Compound; Symmetry; Case; Functional; Remark; Result; experiment
Ta2O5 (tantala); No. 25; +1% [001] uniaxial strain, lateral dimensions fixed; DFT-PBEsol; -; "harmonic mean of the directional hole effective masses 1.874 m_e; elastic strain energy 1.486 meV atom⁻¹; tension-positive uniaxial stress 4.228 GPa"; -
Mn5O8; No. 12; uniaxially strained by -2.4% along [010]; DFT-PBEsol; doubtful: this method may have relaxed the cell to another structure than the given one; "d_max from O to its first coordination shell 2.072 Å; ⟨ε_⊥⟩ 0.652 %"; -
BN (boron nitride); -; two-dimensional crystal, isotropic in-plane strain of -1%; DFT (r2SCAN); without LO-TO splitting; highest optical phonon frequency at Γ 1419 1/cm; -
W2MoSi6; No. 69; -; DFT (r2SCAN); doubtful: it includes the strain energy of another functional's geometry; ΔE_f -0.36 eV/atom; -
Mo6PtAl; No. 200; +0.8% (110) biaxial strain; PET-OMat-S (machine-learned potential); -; "elastic strain energy 1.826 meV atom⁻¹; half-trace of the in-plane stress tensor (compression negative) 2.346 GPa"; -
Y2TaNbO8; No. 3; 4 GPa; HSE06@PBE; -; calculated E_g^dir 5.829 eV; -
AlN; Fm-3m; +2% biaxial strain in the (111) plane; DFT (r2SCAN); -; "elastic strain energy 15.18 meV atom⁻¹; half-trace of the in-plane stress tensor (compression negative) 14.22 GPa"; -
Li2BiNbS6; R3; -; DFT (LDA); -; N(E) within ~0.2 eV of E_F 0.651 states/eV per atom; -
Zr2PtNiGe2; P-4m2; on the lattice of Ti2PtNiGe2; DFT (r2SCAN); -; average electron effective mass 0.75 m_e; -
molybdenum(VI) oxide-II; -; uniaxially strained by -0.8% along [010]; HSE06@PBE; -; calculated E_g^dir 4.399 eV; MoO3 (orthorhombic alpha-MoO3, Pnma): smallest direct gap 3.2 eV (nanostructure, diffuse reflectance spectroscopy)
YFe5Al7; No. 44; -; DFT-PBE; -; volume 14.4 Å³/atom; -
Li4SrSe2Br2; No. 123; -; PET-MAD-S 1.6 (machine-learned potential); -; min. optical phonon freq. at Γ (imag. as negative) 30.54 1/cm; -
PbHgSSe; No. 160; -; WC; -; ΔE_f -0.33 eV/atom; -
Ni3Fe; No. 59; +1% (001) biaxial strain; PET-OMat-S (machine-learned potential); -; "elastic strain energy 2.255 meV atom⁻¹; half-trace of the in-plane stress tensor (compression negative) 3.251 GPa"; -
TiWNi2Si4; No. 10; 2 GPa; DFT-PBE; -; volume 13.3 Å³/atom; -
BaPbHf2O6; No. 123; -; DFT (r2SCAN); -; "ρ 9.324 g/cc; average nearest-neighbor distance 2.237 Å; a 4.142 Å; c 8.279 Å; mean Pb-site bond distance (CN = 12) 2.921 Å"; -
TiAl3-type VPd3; -; +1.2% (001) biaxial strain; DFT-PBEsol; -; "N(E) within ~0.2 eV of E_F 0.830 states/eV per atom; ⟨v_F⟩ 2.859 10⁵ m/s; DOS spin polarization near E_F 23.22 %; largest local magnetic moment (spin contribution) 0.368 μ_B; elastic strain energy 3.340 meV atom⁻¹; half-trace of the in-plane stress tensor (compression negative) 3.228 GPa"; -
ZrHfTi2Si4; Pmmm; -; PET-MAD-S 1.6 (machine-learned potential); -; volume 16.2 Å³/atom; -
Hf2TiSiO8; No. 35; +1% (100) biaxial strain; DFT-PBE; -; "elastic strain energy 3.815 meV atom⁻¹; half-trace of the in-plane stress tensor (compression negative) 5.527 GPa"; -
Cd6SeTe5; No. 8; lattice parameters set to Hg6SeTe5 values; HSEsol; -; calculated energy band gap 1.29 eV; -
Cd3HgTe4; No. 6; uniaxially strained by +3% along [010]; optB88-vdW; -; "elastic strain energy 2.798 meV atom⁻¹; tension-positive uniaxial stress 0.801 GPa"; -
Cu3S2Se; No. 187; -; DFT (LDA); -; N(E) within ~0.4 eV of E_F 0.311 states/eV per atom; -
SiHfCN; No. 8; -; PET-MAD-S 1.6 (machine-learned potential); without LO-TO splitting; highest optical phonon frequency at Γ 781 1/cm; -
SnSi7; P-4m2; -; DFT-PBE; -; volume 22.1 Å³/atom; -
RbKGeF6; No. 156; -; DFT-PBE; -; ΔE_f -2.78 eV/atom; -
PbSrTi2O6; No. 99; -; DFT-PBEsol; -; ΔE_f -2.84 eV/atom; -
CdZnSn4O10; No. 38; +2% (010) biaxial strain; HSE06@PBE; -; calculated E_g^dir 2.536 eV; -
Rh2Cu3Al3; No. 187; -; DFT-PBE; -; N(E) within ~0.2 eV of E_F 0.436 states/eV per atom; -
SnSi3O8; No. 5; -; DFT-PBE; -; volume 15.4 Å³/atom; -
Fe14CoNi; Cmmm; -; DFT-PBE; doubtful: it includes the strain energy of another functional's geometry; ΔE_f 0.00 eV/atom; -
GeSi2N4; No. 6; -; DFT-PBE; -; calculated E_g^dir 3.913 eV; -
α-Ga4GeO8; -; -; PET-MAD-S 1.6 (machine-learned potential); -; volume 10.9 Å³/atom; volume 10.84 Å³/atom (diffraction)